Calculated properties

- Ta2NbGeSi5 (space group C2): rVV10 calculated Eg 0.00 eV
- ScAgSe2 (space group R3m), -1.5% uniaxial strain along [0001]: PBEsol calculated Eg 0.73 eV
- BaAcO2I (space group I4mm): HISS calculated Eg 5.00 eV
- BaSrBiVO6 (space group R3), on the lattice of BaSrBiSbO6: HSE06 calculated Eg 3.04 eV
- Ba2Ni2SnSbGe4 (space group Amm2), on the lattice of Ba2Pt2SnSbGe4: optB86b-vdW calculated Eg 0.00 eV
- SrMg2P2O8 (space group P-3): LDA calculated Eg 4.77 eV
- LaZnAl (space group Imm2): vdW-DF3-opt1 calculated Eg 0.00 eV
- Cu3Te2 (space group R32), on the lattice of Pd3Te2: PBEsol calculated Eg 0.00 eV
- CaCu5-type SrPt5, +2.4% biaxial strain in the (10-10) plane: HSEsol calculated Eg 0.00 eV
- Mg5CdPt4Au2 (space group I4/mmm), at 15 GPa: r2SCAN calculated Eg 0.00 eV
- Hf5In (space group P4/mmm): LDA calculated Eg 0.00 eV
- PdAg8 (space group I4/mmm): HSE06 calculated Eg 0.00 eV
- MgCd4SSe4 (space group R3m): PBEsol0 calculated Eg 2.38 eV
- GaAl2P3 (space group P31m): HSE06 calculated Eg 2.43 eV
- scandium(III) sulfide (space group Immm), on the lattice of Sc2Se3: TASK calculated Eg 2.41 eV [expt.: unstrained Sc2S3 (Fddd): band gap 2.53 eV (powder, diffuse reflection spectroscopy)]
- yttrium oxytelluride (space group I4/mmm): HSE06 calculated Eg 1.65 eV
- YPd2Cd (space group P63/mmc), at 9 GPa: HSE06 calculated Eg 0.00 eV
- Zr2MoAu (space group Fm-3m), +3% biaxial strain in the (001) plane, other dimensions held: HISS calculated Eg 0.00 eV
- kesterite silver zinc tin sulfide: AM05 calculated Eg 0.47 eV
- MgTiN2 (space group R-3m): SCAN calculated Eg 0.60 eV
- antiperovskite Sc3InN (space group Pm-3m), -3% uniaxial strain along [111]: HSE06 calculated Eg 0.00 eV
- MgHgSe2 (space group I-42d), +1% uniaxial strain along [001]: PBEsol calculated Eg 0.73 eV
- SnGe3C2 (space group Cm), at 4 GPa: mBEEF calculated Eg 0.00 eV
- SrCuAgGeS3Se (space group P1), at 2 GPa: HSE06 (remark: doubtful: this method may have relaxed the cell to another structure than the given one) calculated Eg 1.71 eV